3C-SiC, (111)-plane biaxial strain: +1% by AM05 (remark: without LO-TO splitting) -> highest optical phonon frequency at Γ 783 cm-1; vs measured: unstrained SiC (3C (zinc blende), F-43m): highest zone-centre phonon 797.5 cm⁻¹ (292 K, FTIR reflectance)
SnGeS2 (No. 166) by LDA (remark: without LO-TO splitting) -> highest optical phonon frequency at Γ 253 cm-1
Au2AlGaO4 (R-3m) by HSE12s (remark: without LO-TO splitting) -> highest optical phonon frequency at Γ 773 cm-1
Co6PdFe (Pmm2) by PET-OMat-S (machine-learned potential) (remark: without LO-TO splitting) -> highest optical phonon frequency at Γ 300 cm-1
Pd9MnNb2 (No. 123) by GGA-PBEsol (remark: without LO-TO splitting) -> highest optical phonon frequency at Γ 226 cm-1
Pt5MnSb (No. 123) by LDA (remark: without LO-TO splitting) -> highest optical phonon frequency at Γ 215 cm-1
HfHgN2 (No. 156) by PET-OMAD-S+D3(BJ) (machine-learned potential) (remark: without LO-TO splitting) -> highest optical phonon frequency at Γ 687 cm-1
K2MgBr2Cl2 (I4/mmm) by PET-MAD-S 1.6 (machine-learned potential) (remark: without LO-TO splitting) -> highest optical phonon frequency at Γ 291 cm-1
C20H14N2S6 (No. 14), P = 1.5 GPa by rVV10 (remark: without LO-TO splitting) -> highest optical phonon frequency at Γ 3120 cm-1
C10H8Cl2F2N2Pt (No. 2), P = 1.5 GPa by rVV10 (remark: without LO-TO splitting) -> highest optical phonon frequency at Γ 3171 cm-1
GeSc2Te4 (No. 119) by MACE-MPA-0 (machine-learned potential) (remark: without LO-TO splitting) -> highest optical phonon frequency at Γ 186 cm-1
Ca2BiTaO6 (Fm-3m) by GGA-PBEsol (remark: without LO-TO splitting) -> highest optical phonon frequency at Γ 855 cm-1